DFT results

layered perovskite strontium orthotitanate | DFT-HSE06 | computed E_gap 3.54 eV [observed: band gap 3.33 eV (Ruddlesden-Popper n=1 layered perovskite, tetragonal, powder, UV-Vis diffuse reflectance)]
Y6Se3S2 (01-15) (R-3m, No. 166) | DFT-r2SCAN | surface formation energy 0.87 J/m²
Mg2ZnS3 (010) (Cc, No. 9) | r2SCAN+rVV10 | ionization potential 6.71 eV
Hg8Bi (110) (I4/mmm, No. 139) | DFT-r2SCAN (remark: perhaps lowered by a distortion) | surface formation energy 0.22 J/m²